Computed values

Calculations on InSeO3F (P-1) with vdW-DF-cx yield a mean electron effective mass of 0.77 electron masses.
Calculations on In6PBi2Sb3 (Cm) with r2SCAN yield a density of states within about 0.4 eV of the Fermi level of 0.072 states/eV per atom.
Calculations on C6H7NO3 (P2_1/m) with r2SCAN+D3(BJ) yield a formation energy of -0.33 eV per atom.
With r2SCAN, we obtain for InAlO3 (R3c) (-1% (10-10) biaxial strain) a volume of 10.0 Å³ per atom.
Calculations on CH3Cl (Cmc2_1) with r2SCAN+D3(BJ) yield a mean electron effective mass of 0.90 electron masses.
With PBEsol, we obtain for wolframite-type magnesium molybdate a formation energy of -2.39 eV per atom. In experiments on MgMoO4 (C2/m), the formation enthalpy is -1401.2 kJ/mol (298 K).
With EAM (force field), we obtain for TiCo4Al3 (I4/mmm) (remark: without LO-TO splitting) a highest zone-center phonon frequency of 311 cm⁻¹.
With PBEsol, we obtain for tetragonal TiIr ([110] axis strained uniaxially by -0.8%) a volume of 14.6 Å³ per atom. Experiment gives unstrained TiIr (P4/mmm) a volume of 15.21 Å³/atom (diffraction).